First-principles data

| Formula | Symmetry | System | Functional | Remark | Result | experiment |
|---|---|---|---|---|---|---|
| cubic ordered Mg2Si0.25Sn0.75 | Pm-3m | (111) face, 3.8-Å-thick slab | HSE06 hybrid DFT | - | computed lowest direct band-gap energy E_dir 0.817 eV | - |
| trigonal AlBaF6Li | P312 | (11-20) face, 10.3-Å-thick slab | HSE06 hybrid DFT | - | computed lowest direct band-gap energy E_dir 8.033 eV | - |
| rhombohedral MgSnO3 (magnesium metastannate) | R3c | (11-20) face, 5.3-Å-thick slab | HSEsol | - | computed lowest direct band-gap energy E_dir 2.959 eV | - |
| orthorhombic HgMg2S3 | Fdd2 | (010) face, 6.1-Å-thick slab | GW (G₀W₀@PBEsol) | - | computed lowest direct band-gap energy E_dir 4.347 eV | - |
| monoclinic Sb2SeTe2 | P21/m | - | rVV10 | doubtful: the gap is so narrow that the bands may be crossed or inverted | computed lowest direct band-gap energy E_dir 0.110 eV | Sb2SeTe2 (alloy, R-3m): band gap = 0.24 eV (300 K, infrared transmission) |
| orthorhombic Cu2SSe2Sn | Cmc21 | - | HISS | - | computed lowest direct band-gap energy E_dir 0.816 eV; directionally averaged hole effective mass (harmonic mean) 0.344 mₑ | - |
| rhombohedral CsCaI3 (cesium calcium iodide) | R-3c | (10-10) face, 7.5-Å-thick slab | DFT (PBEsol) | - | computed lowest direct band-gap energy E_dir 3.608 eV | - |
| CuKTe | - | (11-20) thin film, slab thickness of about 11 Å, surface indexed in the ordered cell | HISS | - | computed lowest direct band-gap energy E_dir 2.593 eV | - |
| orthorhombic CaMg2S3 | Immm | (010) face, 5.4-Å-thick slab | HSE06 hybrid DFT | - | computed lowest direct band-gap energy E_dir 4.162 eV | - |
| InSbSSe2 | P3m1 | sheet, 1 layer | r2SCAN+D3(BJ) | - | computed lowest direct band-gap energy E_dir 1.518 eV | - |
| tetragonal HfGeO4 (hafnium germanate) | P4/nbm | (100) face, 5.1-Å-thick slab | HSE06 hybrid DFT | - | computed lowest direct band-gap energy E_dir 5.507 eV | - |
| monoclinic Al2InSb3 | C2 | (100) face, 6.7-Å-thick slab | HSE06 hybrid DFT | - | computed lowest direct band-gap energy E_dir 0.671 eV | - |